Computed values

Na₂YInI₆ (R3), neutral sodium-site vacancy (V(Na)) (site 1 of 2), 30-atom simulation cell by r2SCAN -> total spin moment ms of the cell 1 μB, largest single-site spin moment (m_max) 0.316 μB
Rb3Na6SbAs2O12 (I222) by r2SCAN -> mass per unit volume 3.692 g/cm3, mean nearest-neighbour distance 2.040 Å, cell parameter a 5.834 Å, length of lattice vector b 7.554 Å, length of lattice vector c 17.51 Å, average distance between Sb and its 4 nearest neighbours 1.888 Å
ScPdP (P-62m) by PET-OMAD-S (machine-learned potential) -> E_form -1.3 eV/atom
Hf6ZrCN6 (R3m), neutral C-on-N antisite (site 2 of 6), 56-atom cell, from the pure elements by PET-OMAD-S (machine-learned potential) -> defect formation energy 1.4 eV
HgZn₄S₂Te₃ (Cm), neutral sulfur-site vacancy (V(S)) (next to 4 Zn), supercell size: 30 atoms, reference: pure elements by r²SCAN+D4 (remark: doubtful: it includes the strain energy of another functional's geometry) -> defect formation energy 3.9 eV
A15 V₃Au (Pm-3n), zirconium substitutional on vanadium (Zr(V)), 1 out of 24 by PBEsol -> density of states N(E) averaged over approximately EF ± 0.4 eV 1.358 states/eV per atom, spin polarization P close to the Fermi level 2.67 %, total spin moment ms of the cell 3.821 μB, largest single-site spin moment (m_max) 0.248 μB
RbHgSbSe3 (P21/c), (001) surface, 4.2 Å film by HISS -> calculated band-gap energy 2.1 eV [observed: bulk RbHgSbSe3 (P21/c): optical gap = 1.7 eV (roughly, at an unstated temperature, by diffuse reflectance)]
SbGaSe₂Te (Pm), 2D slab, 2-layer slab by v2-sregTM (remark: doubtful) -> E_vac − E_VBM 5.7 eV
HfCuGaAl (Pmmm), neutral copper antisite on the gallium site (Cu(Ga)), 32-atom simulation cell by HSEsol -> density of states N(E) averaged over approximately EF ± 0.4 eV 0.305 states/eV per atom
TiV₂N (P4/nmm) by r2SCAN -> cell parameter a 3.021 Å, length of lattice vector c 10.18 Å
CdHg2STe2 (Imm2), (100) surface, 4.5 Å film by HSE06 -> electron affinity 3.9 eV
Sr₂PdCuAs₂ (P-6m2) by WC (remark: doubtful) -> density of states N(E) averaged over approximately EF ± 0.4 eV 0.271 states/eV per atom
Ca₂Pt₃CuAl₄ (P-4m2), neutral calcium antisite on the platinum site (Ca(Pt)) (5-fold site), supercell size: 30 atoms, reference: pure elements by vdW-DF3-opt1 (remark: doubtful: it includes the strain energy of another functional's geometry) -> defect formation energy 4.0 eV
SrIn₄Ga₃ (P4/mmm) by BEEF-vdW -> density of states N(E) averaged over approximately EF ± 0.4 eV 0.354 states/eV per atom
SrMg₂PtGe (I4mm), indium substitutional on magnesium (In(Mg)), 1 out of 10 by r²SCAN+rVV10 -> ΔE_sub -0.3 eV
Hf₂ZrNiPd₃As₄ (Cm) by HSE06 -> mass per unit volume 8.835 g/cm3, mean nearest-neighbour distance 2.512 Å, cell parameter a 8.493 Å, length of lattice vector b 8.456 Å, length of lattice vector c 7.203 Å, cell angle beta (conventional cell) 125.1 deg
Y₃Cu₂ (100) (Cmmm), 4.4 Å thin film by optB88-vdW (remark: doubtful: it includes the strain energy of another functional's geometry) -> surface energy γ 1.4 J m-2
BiSb₃Se₆ (P2₁/m) by HSE06 -> calculated largest eigenvalue gap in the neighborhood of the Fermi level 0.835 eV, calculated highest occupied to lowest unoccupied eigenvalue gap 0.835 eV
TaNb₄Si₃ (C2/c), neutral tantalum antisite on the niobium site (Ta(Nb)), supercell size: 32 atoms, reference: pure elements by SOGGA (remark: doubtful: it includes the strain energy of another functional's geometry) -> defect formation energy 0.1 eV
Nb₄W₃ (P1), neutral tungsten antisite on the niobium site (W(Nb)) (site 2 of 4), in the tungsten-rich limit, using a cell of 35 atoms by BEEF-vdW (remark: doubtful: it includes the strain energy of another functional's geometry) -> defect formation energy -0.2 eV
quartz (SiO₂) (P3₂21), bismuth substitutional on silicon (Bi(Si)), 1 out of 9 by PBEsol -> total spin moment ms of the cell 1 μB, largest single-site spin moment (m_max) 0.237 μB
FeRh₄ (I4/mmm), neutral rhodium-site vacancy (V(Rh)) (next to 12 Rh), 25-atom simulation cell by PBEsol (remark: not the ground state; doubtful) -> total spin moment ms of the cell 12.3 μB
InBi (11-20) (P-6m2), 5.1 Å thin film by r²SCAN+SOC -> surface energy γ 0.3 J m-2
Hf4TiV2N7 (R3m) by PBEsol (remark: not the ground state; doubtful) -> E_form -1.6 eV/atom